## TiSn2S3Se3, two-dimensional structure
DFT-PBEsol results
nearest-neighbor distance averaged over all atoms: 2.518 Å
z_max − z_min of the atomic positions: 2.964 Å
a-axis length: 6.350 Å
mean separation ⟨d⟩ between titanium and its 6 closest neighbors: 2.524 Å
mean separation ⟨d⟩ between tin and its 6 closest neighbors: 2.637 Å

## cubic Li2MgSi (No. 215), phosphorus dopant on a silicon site (P_Si), on 1 of 8 sublattice sites
DFT-PBEsol results
substitution energy: -0.64 eV

## monoclinic W3MoSe4Te4 (No. 6), neutral tellurium vacancy (V_Te) (site 1 of 4), supercell size: 24 atoms, reference: pure elements
DFT (r2SCAN) results
remark: doubtful: it includes the strain energy of another functional's geometry
energy of formation: 2.64 eV

## rhombohedral TaSiC2 (11-20) (No. 160), film thickness 4.8 Å
DFT-PBEsol results
E_vac − E_F: 4.53 eV

## rhombohedral ordered Sc0.5Al0.5N (11-20) (No. 160), film thickness 9.7 Å
HSEsol results
valence band maximum below the vacuum level: 4.94 eV

## rhombohedral ordered AlTe0.5Se0.5 (No. 160), two-dimensional structure, 2-layer slab
DFT (LDA) results
valence band maximum below the vacuum level: 5.40 eV

## NiAs-type PtBi (11-20), film thickness 8.7 Å
DFT (LDA) results
E_vac − E_F: 4.56 eV

## tetragonal Cr3GeN (No. 113)
DFT-PBE results
V/N: 11.2 A^3/atom
expt.: volume = 11.59 Å³/atom (diffraction)